{"formula": "Mn₃O₆Se", "sg": "R3", "xc": "PET-OMat-S (machine-learned potential)", "elastic constant C44 [GPa]": 44.18, "ν_VRH": 0.271, "polycrystalline longitudinal elastic wave velocity v_l [km/s]": 5.745, "isotropic aggregate V_S [km/s]": 3.221, "Debye characteristic temperature from elastic data [K]": 469.6}
{"formula": "Co₆TaTi", "sg": "P4/mmm", "xc": "EAM (force field)", "elastic constant C44 [GPa]": 99.20}
{"formula": "BrCuILi", "sg": "P3m1", "xc": "PET-MAD-S 1.6 (machine-learned potential)", "elastic constant C44 [GPa]": 4.08}
{"formula": "Pb5SSe4", "sg": "R-3m", "xc": "PET-OMat-S (machine-learned potential)", "elastic constant C44 [GPa]": 36.93}
{"formula": "NbP", "sg": "I4₁md", "xc": "PBEsol", "elastic constant C44 [GPa]": 111.8, "ν_VRH": 0.261, "polycrystalline longitudinal elastic wave velocity v_l [km/s]": 7.349, "isotropic aggregate V_S [km/s]": 4.179, "Debye characteristic temperature from elastic data [K]": 554.3, "experiment": "C44 109 GPa (tetragonal non-centrosymmetric, single crystal, 77 K, ultrasound pulse-echo)"}
{"formula": "NTi", "xc": "r²SCAN", "elastic constant C44 [GPa]": 177.1, "ν_VRH": 0.227, "polycrystalline longitudinal elastic wave velocity v_l [km/s]": 10.25, "isotropic aggregate V_S [km/s]": 6.093, "Debye characteristic temperature from elastic data [K]": 947.1, "experiment": "C44 163 GPa (cubic), Poisson's ratio 0.19 (polycrystal, 298 K), longitudinal speed of sound 9.4 km/s (Brillouin scattering), transverse speed of sound 5.72 km/s (Brillouin scattering), Debye temperature 636 K (B1, calorimetric, computed per mole of metal atoms only, low-temperature specific heat)"}
{"formula": "Si₅Sn", "sg": "P3m1", "case": "in the GeSi₅ lattice", "xc": "PET-OMat-S (machine-learned potential)", "elastic constant C44 [GPa]": 40.76, "ν_VRH": 0.304, "polycrystalline longitudinal elastic wave velocity v_l [km/s]": 6.908, "isotropic aggregate V_S [km/s]": 3.663, "Debye characteristic temperature from elastic data [K]": 442.6}
{"formula": "Cd₆S₃SeTe₂", "sg": "P3m1", "xc": "Stillinger-Weber (force field)", "elastic constant C44 [GPa]": 27.18}
{"formula": "TiMoRu3Ni3", "sg": "P4mm", "xc": "MACE-MPA-0 (machine-learned potential)", "elastic constant C44 [GPa]": 130.7, "ν_VRH": 0.316, "polycrystalline longitudinal elastic wave velocity v_l [km/s]": 5.884, "isotropic aggregate V_S [km/s]": 3.053, "Debye characteristic temperature from elastic data [K]": 430.1}
{"formula": "In3Al2P2As3", "sg": "R3m", "xc": "GFN1-xTB (tight binding)", "elastic constant C44 [GPa]": 15.53, "ν_VRH": 0.360, "calculated Vickers hardness (empirical relation) [GPa]": 2.894, "polycrystalline longitudinal elastic wave velocity v_l [km/s]": 4.349, "isotropic aggregate V_S [km/s]": 2.031, "Debye characteristic temperature from elastic data [K]": 234.4}
{"formula": "Al₂AsGa₂Sb₃", "sg": "R3m", "xc": "MACE-MPA-0 (machine-learned potential)", "elastic constant C44 [GPa]": 22.91}
{"formula": "Al₂BiO₆Ru", "sg": "R3", "xc": "SevenNet-0 (machine-learned potential)", "elastic constant C44 [GPa]": 56.59, "ν_VRH": 0.316, "polycrystalline longitudinal elastic wave velocity v_l [km/s]": 5.548, "isotropic aggregate V_S [km/s]": 2.877, "Debye characteristic temperature from elastic data [K]": 437.4}
{"formula": "ordered In₀.₇₅Al₀.₂₅As", "sg": "P3m1", "xc": "PBEsol", "elastic constant C44 [GPa]": 22.57, "ν_VRH": 0.292, "calculated Vickers hardness (empirical relation) [GPa]": 4.156, "polycrystalline longitudinal elastic wave velocity v_l [km/s]": 4.251, "isotropic aggregate V_S [km/s]": 2.302, "Debye characteristic temperature from elastic data [K]": 255.5}
{"formula": "Nb₅P₆", "sg": "P6₃/mcm", "xc": "PET-OMat-S (machine-learned potential)", "elastic constant C44 [GPa]": 77.01}
{"formula": "CaSc₂Sn₂", "sg": "P4mm", "xc": "PET-OMAD-S (machine-learned potential)", "elastic constant C44 [GPa]": 5.41}
{"formula": "As₂Fe₂LiNa", "sg": "P4mm", "xc": "MACE-MPA-0 (machine-learned potential)", "elastic constant C44 [GPa]": 31.96}
{"formula": "L12 Al₃Sc", "xc": "PBEsol", "elastic constant C44 [GPa]": 75.59, "ν_VRH": 0.184, "polycrystalline longitudinal elastic wave velocity v_l [km/s]": 7.824, "isotropic aggregate V_S [km/s]": 4.868, "Debye characteristic temperature from elastic data [K]": 622.4, "experiment": "Poisson's ratio 0.201"}
{"formula": "FeMnO₆Sr₂", "sg": "P4/mmm", "xc": "PET-OMat-S (machine-learned potential)", "elastic constant C44 [GPa]": 87.75}
{"formula": "LiCaGaAs2", "sg": "P3m1", "xc": "PBE+D3", "remark": "doubtful", "elastic constant C44 [GPa]": 33.56, "ν_VRH": 0.229, "polycrystalline longitudinal elastic wave velocity v_l [km/s]": 4.733, "isotropic aggregate V_S [km/s]": 2.805, "Debye characteristic temperature from elastic data [K]": 334.8}
{"formula": "Ge₂LaO₆Rb", "sg": "P4/mmm", "xc": "MACE-MPA-0 (machine-learned potential)", "elastic constant C44 [GPa]": 133.2}
{"formula": "Ba₃O₉Ti₂Zr", "sg": "P-3m1", "xc": "MACE-MPA-0 (machine-learned potential)", "elastic constant C44 [GPa]": 90.22}
{"formula": "Cs₂MgO₆S₂", "sg": "R-3m", "xc": "MACE-MPA-0+D3(BJ) (machine-learned potential)", "elastic constant C44 [GPa]": 19.22, "ν_VRH": 0.283, "polycrystalline longitudinal elastic wave velocity v_l [km/s]": 4.327, "isotropic aggregate V_S [km/s]": 2.382, "Debye characteristic temperature from elastic data [K]": 308.7}
{"formula": "InGaAlAs3", "sg": "P3m1", "xc": "PBEsol", "elastic constant C44 [GPa]": 30.12, "ν_VRH": 0.274, "calculated Vickers hardness (empirical relation) [GPa]": 5.189, "polycrystalline longitudinal elastic wave velocity v_l [km/s]": 4.735, "isotropic aggregate V_S [km/s]": 2.644, "Debye characteristic temperature from elastic data [K]": 301.5}
{"formula": "Hf2Ta3C5", "sg": "R-3m", "xc": "PET-MAD-S 1.6 (machine-learned potential)", "elastic constant C44 [GPa]": 200.8, "ν_VRH": 0.239, "polycrystalline longitudinal elastic wave velocity v_l [km/s]": 5.746, "isotropic aggregate V_S [km/s]": 3.365, "Debye characteristic temperature from elastic data [K]": 490.4}
{"formula": "SmNiFeSn2", "sg": "I-4m2", "xc": "MACE-MPA-0 (machine-learned potential)", "elastic constant C44 [GPa]": 5.53, "ν_VRH": 0.423, "polycrystalline longitudinal elastic wave velocity v_l [km/s]": 3.402, "isotropic aggregate V_S [km/s]": 1.242, "Debye characteristic temperature from elastic data [K]": 153.2}
{"formula": "TaSiC2", "sg": "P63mc", "xc": "MACE-MPA-0 (machine-learned potential)", "elastic constant C44 [GPa]": 39.09, "ν_VRH": 0.364, "polycrystalline longitudinal elastic wave velocity v_l [km/s]": 5.458, "isotropic aggregate V_S [km/s]": 2.524, "Debye characteristic temperature from elastic data [K]": 365.0}
{"formula": "simple cubic Sn", "xc": "vdW-DF-cx", "elastic constant C44 [GPa]": 4.52, "ν_VRH": 0.368, "experiment": "Sn (β (white), I41/amd): Poisson's ratio 0.332"}
{"formula": "Ta", "sg": "Im-3m", "case": "P = 2 GPa", "xc": "revPBE", "elastic constant C44 [GPa]": 81.47, "ν_VRH": 0.342, "polycrystalline longitudinal elastic wave velocity v_l [km/s]": 4.220, "isotropic aggregate V_S [km/s]": 2.070, "Debye characteristic temperature from elastic data [K]": 262.3, "experiment": "Ta (Im-3m) at ambient pressure: Poisson's ratio 0.35 (annealed), transverse speed of sound 2.03 km/s, Debye temperature 240 K (calorimetric, limit at 0 K); Ta (bcc, Im-3m) at ambient pressure: longitudinal speed of sound 4100 m/s; Ta (cubic, Im-3m) at ambient pressure: C44 82.55 GPa (single crystal, 298 K)"}
{"formula": "AsCdIZn", "sg": "P3m1", "xc": "PET-MAD-S 1.6+D3(BJ) (machine-learned potential)", "elastic constant C44 [GPa]": 8.49, "ν_VRH": 0.292}
{"formula": "HgMg₂Te₃", "sg": "P3m1", "xc": "PET-OMat-S (machine-learned potential)", "elastic constant C44 [GPa]": 9.78}
{"formula": "C₅Ta₈", "sg": "R-3m", "xc": "SevenNet-l3i5 (machine-learned potential)", "elastic constant C44 [GPa]": 82.00}
{"formula": "Pt", "xc": "RPBE", "elastic constant C44 [GPa]": 57.20, "ν_VRH": 0.399, "polycrystalline longitudinal elastic wave velocity v_l [km/s]": 3.819, "isotropic aggregate V_S [km/s]": 1.564, "Debye characteristic temperature from elastic data [K]": 209.6, "experiment": "C44 73.4 GPa (single crystal, 300 K, inelastic X-ray scattering), Poisson's ratio 0.38 (293 K), longitudinal speed of sound 4075 m/s (fcc), transverse speed of sound 1730 m/s (293 K), Debye temperature 240 K (compiled low-temperature limit)"}